| crystal | space group | system | functional | remark | result | measured |
|---|---|---|---|---|---|---|
| LaAgSb2 | No. 129 | - | PBE0 | - | cell length a 4.386 Å; unit-cell parameter c 11.041 Å | a = 4.391, c = 10.848 Å (tetragonal ZrCuSi2-type, powder XRD) |
| Tl3PS4 | Pnma | on the r2SCAN+rVV10 structure | evGW0 | - | calculated direct band gap 3.25 eV | band gap = 2.0 eV (from S K emission and absorption edges, error 0.2 eV, X-ray emission and absorption) |
| CsInTe2 | No. 15 | - | SCAN | - | enthalpy of formation -0.87 eV/atom | - |
| perovskite RbCoF3 | - | - | DFT (PBE) | in its own antiferromagnetic order | magnetic moment per atom 0.00 μB/atom | - |